Calculated properties

TiTaNbAl₉ (space group Fmm2) by SevenNet-0 (machine-learned potential) -> volume 16.0 Å³/atom
hexagonal close-packed palladium by GGA-PBEsol -> lowest optical phonon at the zone centre (negative if imaginary) 69.10 cm⁻¹
ThTi2O6 (space group C2/c), +1% uniaxial strain along [010], other dimensions held by r²SCAN (remark: without LO-TO splitting) -> highest zone-center phonon 727 cm-1 [experimental value: unstrained ThTi2O6 (brannerite (monoclinic), C2/m): highest zone-centre phonon = 765 cm⁻¹ (ceramic, Raman spectroscopy)]
BaMn6CoO12 (space group R-3) by PBE+U -> volume 10.8 Å³/atom
Ge7Si9 (space group Pm), +2.4% biaxial strain in the (010) plane by GGA-PBEsol (remark: doubtful) -> energy relative to the unstrained cell 14.03 meV/atom
TiVO₄ (space group P4̄2₁m), -3% uniaxial strain along [001] by PET-OMat-S (machine-learned potential) -> energy relative to the unstrained cell 8.556 meV/atom, uniaxial stress, positive in tension -8.973 GPa
MnFePtNi (space group Pmmm) by MACE-MPA-0 (machine-learned potential) -> lowest optical phonon at the zone centre (negative if imaginary) 145.7 cm⁻¹
lanthanum zirconate pyrochlore, -1% uniaxial strain along [110] by PET-MAD-S 1.6 (machine-learned potential) -> volume 14.2 Å³/atom [experimental value: unstrained La2Zr2O7 (Fd-3m): volume = 14.35 Å³/atom (diffraction)]